Computed values

PBEsol predicts that AlCa₃O (space group Pm-3m) (+1% [110] uniaxial strain) (remark: doubtful: the k-mesh, or the interpolation on it, may be too coarse; without LO-TO splitting) has an ω_max(Γ) of 288 cm⁻¹.
r2SCAN gives silver gallium sulfide (AgGaS₂) (space group R-3m) an εs of 12.3. Experimentally, AgGaS2 (I-42d) has a static permittivity of 8.41 (average over crystal directions).
r2SCAN+SOC gives PbTa₃ (space group P4/mmm) a mean density of states in a window of roughly ±0.2 eV centred on EF of 0.558 states/eV per atom and a mean magnitude of the group velocity on the Fermi surface of 3.798 10⁵ m/s.
CAM-B3LYP predicts that AuAgSr₂O₄ (space group C2/m) has a lowest optical-branch frequency at the BZ center (negative for an imaginary mode) of 75.67 cm⁻¹.